## RbAgSe (P4/nmm)
PBEsol results
volume per atom: 27.0 Å³ per atom

## TiWGe2Si2 (F222)
TPSS results
mean density of states in a window of roughly ±0.4 eV centred on EF: 0.350 states/eV per atom

## CaO2 (Immm)
HSE06 results
a: 3.971 Å
b-axis lattice constant: 4.211 Å
c: 4.578 Å
mass density: 3.126 g cm⁻³
average nearest-neighbor distance: 1.779 Å
experiment: CaO2 (I4/mmm): density 3.23 g/cm³

## RhPdO2 (R-3m), uniaxial strain ε = -3% along [11-20]
revTPSS results
calculated band gap: 0.00 eV
experiment: unstrained RhPdO2 (R-3m): band gap 0 eV (metallic, no gap)